DFT results

Q: What does HISS give for K2Sr(SO4)2 (C2)?
A: The theoretical band gap by HISS is 9.00 eV and the theoretical excess of the least direct gap over the band gap by HISS is 0.00 eV.

Task: estimate the HISS result for BaH2O (P4/nmm).
Answer: theoretical band gap by HISS 4.35 eV and theoretical excess of the least direct gap over the band gap by HISS 0.00 eV

Q: What does HISS give for ordered Cd0.2Zn0.8O (Cmc21)?
A: The theoretical band gap by HISS is 2.97 eV and the theoretical excess of the least direct gap over the band gap by HISS is 0.00 eV.

Q: What does HISS give for WPb2O5 (P21/c)?
A: The theoretical band gap by HISS is 4.32 eV and the theoretical excess of the least direct gap over the band gap by HISS is 0.04 eV.
As measured, WPb2O5 (C2/m) has a band gap of 3.9 eV (powder, UV/Vis reflectance absorption edge).

Q: What does HISS give for Al2CTe (I-42d)?
A: The theoretical band gap by HISS is 1.72 eV and the theoretical excess of the least direct gap over the band gap by HISS is 0.00 eV.

Q: What does HISS give for CdMg2Te3 (Cc)?
A: The theoretical band gap by HISS is 3.01 eV and the theoretical excess of the least direct gap over the band gap by HISS is 0.00 eV.

Q: What does HISS give for CaGe2O3 (Pnma)?
A: The theoretical band gap by HISS is 3.40 eV and the theoretical excess of the least direct gap over the band gap by HISS is 0.16 eV.

Q: What does HISS give for Cs3TlS2O8 (Pmn21)?
A: The theoretical band gap by HISS is 7.05 eV and the theoretical excess of the least direct gap over the band gap by HISS is 0.04 eV.

Q: What does HISS give for Ga2InN3 (Cmc21)?
A: The theoretical band gap by HISS is 2.92 eV and the theoretical excess of the least direct gap over the band gap by HISS is 0.00 eV.

Q: What does HISS give for Ga3SiCN3 (Pm)?
A: The theoretical band gap by HISS is 2.26 eV and the theoretical excess of the least direct gap over the band gap by HISS is 0.00 eV.

Q: What does HISS give for MgCdS2 (P-4m2)?
A: The theoretical band gap by HISS is 3.65 eV and the theoretical excess of the least direct gap over the band gap by HISS is 0.00 eV.

Q: What does HISS give for ordered HgSe0.75S0.25 (R3m)?
A: The theoretical band gap by HISS is 0.17 eV and the theoretical excess of the least direct gap over the band gap by HISS is 0.00 eV.

Task: estimate the HISS result for chalcopyrite MgGeAs2.
Answer: theoretical band gap by HISS 1.88 eV and theoretical excess of the least direct gap over the band gap by HISS 0.00 eV

Q: What does HISS give for Mg2Si (Fm-3m)?
A: The theoretical band gap by HISS is 0.72 eV and the theoretical excess of the least direct gap over the band gap by HISS is 2.19 eV.
As measured, it has a band gap of 0.77 eV (cubic).

Q: What does HISS give for CdK4As2 (R-3m)?
A: The theoretical band gap by HISS is 1.43 eV and the theoretical excess of the least direct gap over the band gap by HISS is 0.08 eV.

Task: estimate the HISS result for hexagonal InGdO3.
Answer: theoretical band gap by HISS 4.18 eV and theoretical excess of the least direct gap over the band gap by HISS 0.29 eV

Q: What does HISS give for ilmenite NbNaO3?
A: The theoretical band gap by HISS is 6.46 eV and the theoretical excess of the least direct gap over the band gap by HISS is 0.00 eV.
When NbNaO3 (Pbcm) is measured, the band gap is 3.4 eV (photoconductivity).

Q: What does HISS give for GaMg2AgS4 (I-42m)?
A: The theoretical band gap by HISS is 3.87 eV and the theoretical excess of the least direct gap over the band gap by HISS is 0.05 eV.

Q: What does HISS give for GaZn2AgS4 (I-42m)?
A: The theoretical band gap by HISS is 3.25 eV and the theoretical excess of the least direct gap over the band gap by HISS is 0.00 eV.